Calculated properties

sodium nickelate (space group Pna2_1) was studied in HSE06, where its ΔHf equals -1.25 eV per atom.
Within r2SCAN, GeSi2N4 (space group I-42d) is found to have a ΔHf of -0.83 eV per atom.
Within HSE06, Sr5GeP2 (space group P2_1/c) is found to have a ΔHf of -0.93 eV per atom.
Ba3Ru2P4 (space group P2_1) was studied in r2SCAN, where its ΔHf equals -1.11 eV per atom.
Within r2SCAN, LuSc3O6 (space group P2_1/m) is found to have a ΔHf of -3.78 eV per atom.
Within r2SCAN, MnAlO3(OH) (space group Pm) is found to have a ΔHf of -2.25 eV per atom.
Within HSE06, Mn3WO6 (space group R-3) is found to have a ΔHf of -2.05 eV per atom.
Y3B (space group Cmcm) was studied in r2SCAN, where its ΔHf equals -0.14 eV per atom.
Within HSE06, Na2AgCr2O8 (space group P-1) is found to have a ΔHf of -1.38 eV per atom.
MnCoNi2Ge2 (space group P-3m1) was studied in r2SCAN, where its ΔHf equals -0.25 eV per atom.
Within HSE06+D3, AgInO(AsO4) (space group P-1) is found to have a ΔHf of -1.08 eV per atom.
Ag2NbSbO6 (space group C2) was studied in r2SCAN, where its ΔHf equals -1.53 eV per atom.
Within r2SCAN, BaSiBi (space group P1) is found to have a ΔHf of -0.61 eV per atom.
Ag2Fe2ZrO5 (space group C2/m) was studied in r²SCAN+U, where its ΔHf equals -1.90 eV per atom.
Within r²SCAN+rVV10, Ni2SiTe4 (space group R-3m) is found to have a ΔHf of -0.22 eV per atom.
Within r²SCAN+rVV10, Nb2MoO7 (space group C2/m) is found to have a ΔHf of -2.64 eV per atom.
Within r2SCAN, Ti4FeC5 (space group I4/m) is found to have a ΔHf of -0.60 eV per atom.
Within r²SCAN+U+rVV10, dilithium cuprate (space group Immm) is found to have a ΔHf of -1.60 eV per atom. In the lab, it shows a formation enthalpy of -1.613 eV/atom (powder, 298 K, oxide melt drop solution calorimetry).
BaWF8 (space group P2_1/c) was studied in r2SCAN, where its ΔHf equals -3.30 eV per atom.
Within r2SCAN, NaAgXeO2 (space group P-1) is found to have a ΔHf of -0.60 eV per atom.
Within r2SCAN, La7Ga3 (space group P6_3mc) is found to have a ΔHf of -0.42 eV per atom.
TaB6 (space group P3m1) (non-spin-polarized) was studied in r2SCAN, where its ΔHf equals -0.24 eV per atom.
Within r²SCAN+rVV10, BiAuO(SO4) (space group P2_1/c) is found to have a ΔHf of -1.14 eV per atom.
Within r2SCAN, WGa (space group Cmce) is found to have a ΔHf of 0.03 eV per atom.